DFT results

Compound & Space group & System & Method & Volume [Å³ per atom] & measured \\
\hline
hcp zinc metal & - & +2% uniaxial deformation along [0001] & PET-OMat-S (machine-learned potential) & 15 & unstrained Zn (P63/mmc): volume 15.21 Å³/atom (diffraction) \\
orthorhombic InPPt$_{2}$ & Pmn2$_{1}$ & +2% uniaxial deformation along [001] & PBEsol & 17 & - \\
ZrTi3Si4 & Pm & -1.2% biaxial strain in the (100) plane & PET-MAD-S 1.6 (machine-learned potential) & 15 & - \\
monoclinic CoGe$_{2}$Ni$_{3}$Si$_{2}$ & Pm & - & PET-OMat-S (machine-learned potential) & 13 & - \\
rhombohedral lanthanum orthoferrite & R$\bar{3}$c & ferromagnetic & PBEsol & 11 & LaFeO3 (Pnma): volume 12.10 Å³/atom (50 K, diffraction) \\
hexagonal ClFZr & P6$_{3}$/mmc & - & MACE-MPA-0 (machine-learned potential) & 23 & - \\
rhombohedral zinc silicon nitride & R3m & - & PET-OMAD-S (machine-learned potential) & 10 & - \\
tetragonal ordered Sn$_{0.2}$Si$_{0.3}$Ge$_{0.5}$ & I$\bar{4}$m2 & - & MS2 & 24 & - \\
Al2O3 & Pna21 & - & r²SCAN & 9 & volume 9.03 Å³/atom (diffraction) \\
Sc$_{4}$In$_{2}$GaAlN$_{8}$ & No. 8 & - & PBEsol & 11 & - \\
delta-hafnium mononitride & - & (001) biaxial strain, ε = +0.75% & MACE-MPA-0 (machine-learned potential) & 12 & unstrained HfN (Fm-3m): volume 11.53 Å³/atom (diffraction) \\
monoclinic Bi$_{2}$Ni$_{3}$Sn$_{2}$ & Cm & (010) biaxial strain, ε = -1% & PBEsol & 19 & - \\